BrF3 (Cmc21): calculated and measured properties

Volume
- calculated, PET-OMAD-S+D3(BJ) (machine-learned potential): 16.52 Å³/atom
- calculated, HSE06+D3(BJ): 16.8 Å³/atom
- calculated, HSE06+D3: 16.81 Å³/atom
- calculated, DFT (r2SCAN): 16.02 Å³/atom
- calculated, PBE+D3(BJ): 16.97 Å³/atom
- calculated, SevenNet-l3i5+D3(BJ) (machine-learned potential): 15.57 Å³/atom
- calculated, rVV10: 15.78 Å³/atom
- calculated, r2SCAN+rVV10: 14.91 Å³/atom
- calculated, PBEsol+D3: 14.87 Å³/atom
- calculated, r2SCAN+D3(BJ): 15.45 Å³/atom
- calculated, MACE-MPA-0+D3(BJ) (machine-learned potential): 17.69 Å³/atom
- calculated, rev-vdW-DF2: 15.71 Å³/atom
- experiment: 16.07 Å³/atom (diffraction)